First-principles data

compound  symmetry  case  functional  remark  result  expt.
Ba₂TiFeO₆  P4/mmm  -  DFT-PBEsol  -  volume per atom 12.1 Å³ per atom  -
Cu3VO4  I-42m  -  DFT-r2SCAN  -  ρ 5.528 g cm⁻³; ⟨d_NN⟩ 1.859 Å; unit-cell edge length a 4.534 Å; lattice parameter c 8.931 Å; mean Cu-site bond distance (CN = 4) 2.027 Å  -
ZnPb₃O₄  P4mm  -  r2SCAN+D3(BJ)  -  direction-averaged hole mass m_h (harmonic mean) 1.719 m_0  -
zinc blende GaP  F-43m  -  PBEsol+D3(BJ)  -  computed E_gap 1.41 eV  band gap = 2.26 eV (cubic, 300 K)
PbSiC₂  Pmm2  -  DFT-PBEsol  -  N(E) within ~0.2 eV of E_F 0.303 states/eV per atom; average v_F 7.916 10⁵ m/s  -
Si2GeO6  C222  -1% biaxial strain in the (001) plane  DFT-r2SCAN  -  total energy per atom referenced to zero strain 1.269 meV per atom; average of the two in-plane principal stresses (tension taken as positive) -1.268 GPa  -
MnSi  P2₁3  constrained to the RhSi lattice  DFT-PBE  -  min. optical phonon freq. at Γ (imag. as negative) 167.3 cm^-1  -
BaCaTi₂O₆  P4mm  (001)-plane biaxial strain: +3%  HSEsol  -  computed E_gap 3.12 eV  -
CuO  -  two-dimensional (2D) nanosheet, constrained to the SnO lattice  revPBE  -  N(E) within ~0.2 eV of E_F 1.242 states/eV per atom  -
Sc₆InN₇  R-3m  -  DFT-PBE  doubtful: the gap is so narrow that the bands may be inverted  conduction-band effective mass 0.32 m_0  -
LaY₃O₆  R3  (0001)-plane biaxial strain: +1.2%  HSE06@PBE  -  computed smallest valence-to-conduction band gap at the same k-point 6.010 eV  -
W2Se3Te  -  sheet, +3.2% biaxial strain in its plane  MACE-MPA-0 (machine-learned potential)  -  total energy per atom referenced to zero strain 28.85 meV per atom; avg. in-plane σ_2D (tension > 0) 4.127 N/m  -
CSi₃  R3m  -  GFN1-xTB (tight binding)  -  volume per atom 16.3 Å³ per atom  -
tetradymite-type Sb₂SeTe₂  R-3m  (0001)-plane biaxial strain: +1.6%  rev-vdW-DF2  without LO-TO splitting  highest Γ-point phonon frequency 168 cm^-1  unstrained Sb2SeTe2 (rhombohedral tetradymite-type, R-3m): highest zone-centre phonon = 168 cm⁻¹ (300 K, polarised micro-Raman)
GeSiO4  Cmmm  -  DFT-r2SCAN  -  conduction-band effective mass 0.37 m_0  -
InGaAsSb  Cm  (010)-plane biaxial strain: +1%  PET-OMat-S (machine-learned potential)  -  total energy per atom referenced to zero strain 1.653 meV per atom; average of the two in-plane principal stresses (tension taken as positive) 0.869 GPa  -
Ga₂AlN₃  I-4m2  shear strain of +1.5% between the [100] and [001] directions  DFT-PBEsol  -  total energy per atom referenced to zero strain 1.240 meV per atom; tangential stress 2.397 GPa  -
LiInPI  R3m  under 0.5 GPa  DFT-PBEsol  -  relative volume change -1.770 %  -
SrZrO₃  R3m  -  DFT-HSE06  -  computed smallest valence-to-conduction band gap at the same k-point 5.453 eV  -
Mg₂SSe  P4/mmm  +1.5% strain along the [110] axis, no transverse cell relaxation  DFT-PBE  doubtful  conduction-band effective mass 0.31 m_0  -
VZrTiN₃  P3m1  -  DFT-PBEsol  -  formation energy per atom -1.61 eV/atom  -
2H-GaAs  -  -  PET-MAD-S 1.6 (machine-learned potential)  without LO-TO splitting  highest Γ-point phonon frequency 260 cm^-1  GaAs (P63mc): highest zone-centre phonon = 267 cm⁻¹ (nanostructure, Raman scattering at room temperature)
MgGeO3  Cm  +3% shear strain between [010] and [100]  SevenNet-0 (machine-learned potential)  -  total energy per atom referenced to zero strain 1.884 meV per atom; tangential stress 1.788 GPa  -
MgHgI4  P-4m2  +1.5% biaxial strain in the (001) plane  PBE+D3(BJ)  -  min. optical phonon freq. at Γ (imag. as negative) 17.32 cm^-1  -